r2SCAN+rVV10 gives Ca2Sr4Se3Cl6 (space group No. 12) a volume of 28.1 A^3/atom.
Our DFT code (PBE, frozen lattice) predicts that Si recoil in −2.5%-strained Si has a displacement threshold of 8.69 eV and a recombination barrier of 0.816 eV.
DFT (r2SCAN) gives GaInPr2O6 (space group No. 148) a density ρ of 7.32 g/cm³ and a formation energy ΔEcp relative to the most competing phases of 43 meV/atom.
Our DFT code (r2SCAN) predicts that GaSe, doped with 10^17.2 cm⁻³ Cd, grown at 700 °C with anion share 0.9 has a log10 of the hole concentration in cm⁻³ of 16.89, a log10(compensating charge concentration [cm^-3]) of 12.81, a decimal logarithm of the solubility in atoms per cubic centimetre of 17.44 and a chemical potential excess over saturation of -0.0828 eV.
r2SCAN+rVV10 predicts that AuRbS (space group No. 63) has a calculated energy band gap of 2.27 eV.
DFT (PBE) predicts that homoepitaxial growth of Ag on Ag(100) at 390 K with a flux of 100 ML s⁻¹ has an adatom diffusion barrier on a flat terrace of 0.434 eV and a total barrier for downward step crossing of 0.500 eV.
VASP (PBEsol with hybrid band edges) gives GaSb with 10^19.88 zinc dopant atoms per cubic centimetre, synthesized at 700 °C with the anion share set to 0.9 a log10 of the hole concentration in cm⁻³ of 19.88, a log10(compensating charge concentration [cm^-3]) of 17.11 and a chemical potential excess over saturation of -0.347 eV.
DFT (r2SCAN) predicts that the neutral Cd vacancy (VCd) in ThCdK2O4 (space group No. 10) (Cd-rich) has a formation energy E_f of 4.86 eV.
r2SCAN+rVV10 gives a (001)-oriented surface of ThNI (thorium nitride iodide) (space group No. 129) a semilocal IP of 6.20 eV and a CBM depth below vacuum (semi-local functional) of 3.12 eV.
DFT (r2SCAN) gives Cs4Mo3O12H2 (space group No. 1) a net magnetization of 0.00 μB/atom.
DFT (r2SCAN) gives InMg2 (space group No. 189) a ΔEf of -0.13 eV per atom.
r2SCAN+rVV10 gives orthorhombic cesium lead bromide (space group No. 62) a density ρ of 4.92 g/cm³, a formation energy ΔEcp relative to the most competing phases of 14 meV/atom and an atomisation energy per atom of 3.14 eV per atom. In the lab, it shows a density of 4.86 g/cm³ (orthorhombic).
BEEF-vdW gives Al20V2Sc (space group No. 227) a volume of 16.2 A^3/atom. In the lab, Al20V2Sc (Fd-3m) shows a volume of 16.56 Å³/atom (diffraction).
r2SCAN+rVV10 predicts that the (111) surface of LiPt2Al (space group Fm-3m) has an electron work function of 3.51 eV.
DFT (PBE) gives NbS3 (niobium trisulfide) (space group No. 2) (no spin) a volume of 21.9 A^3/atom.
DFT (PBE) gives the H2N–Si(CH2)–O–Si–F surface dimer under +0.5% strain an energy cost of strain and steric crowding of 0.89 eV per dimer and an electron removal energy of 4.48 eV.
r2SCAN+rVV10 predicts that Cs2IBr (space group No. 123) has a density ρ of 4.61 g/cm³, a formation energy ΔEcp relative to the most competing phases of 8 meV/atom and an atomisation energy per atom of 3.05 eV per atom.
r2SCAN, harmonic predicts that Pt5SbP (space group No. 123) has a lowest Γ-point optical phonon frequency (r2SCAN, negative if imaginary) of 5 cm^-1, an ω_max(Γ) (r2SCAN, no LO-TO splitting) of 333 cm^-1, a r2SCAN frequency of the softest cell-doubling mode (imaginary shown as negative) of -45 cm^-1, a most negative vibrational frequency with the r2SCAN meta-GGA (0 if all frequencies are real) of -45 cm^-1 and an upper limit of the r2SCAN phonon spectrum of 333 cm^-1.
DFT (PBE) gives Heusler SnZrCo2 (space group No. 225) a density ρ of 8.75 g/cm³, a formation energy ΔEcp relative to the most competing phases of 1 meV/atom, an atomisation energy per atom of 5.24 eV per atom and a DOS at the Fermi level of 0.22 per eV per atom. In experiments on it, the density is 8.99 g/cm³ (AlCu2Mn type, X-ray density).
a Pourbaix diagram (r2SCAN, with tabulated energies of ions and oxides) predicts that Pd13Mg3Sb2 (space group No. 123) (pH: 7) has a Pourbaix decomposition energy at pH 7 and 0 V of 0.43 eV per atom, a fraction of non-O, non-H atoms dissolved or released as gas at pH 7 and 0 V of 17 % and a volume of oxygen-bearing solid decomposition products relative to the original volume at 0 V and pH 7 of 0.0.
VASP (PBE) predicts that the silicon face of cubic (3C) SiC(111) strained by −2% with hydrogen on two thirds of the sites and CCH on the rest (remark: counted from the hydrogen-terminated face) has a change in surface stress (Δf) of -0.362 N/m.
DFT (r2SCAN) predicts that LaF3 (space group P-3c1) has a ΔEf of -4.49 eV per atom. As measured, it has a formation enthalpy of -1699 kJ/mol.
DFT (PBEsol) predicts that Zn4Os (space group No. 164) has a density ρ of 10.85 g/cm³ and a DOS at the Fermi level of 0.50 per eV per atom.
r2SCAN+D4 predicts that ZrNF (space group R-3m) has a volume of 11.7 A^3/atom.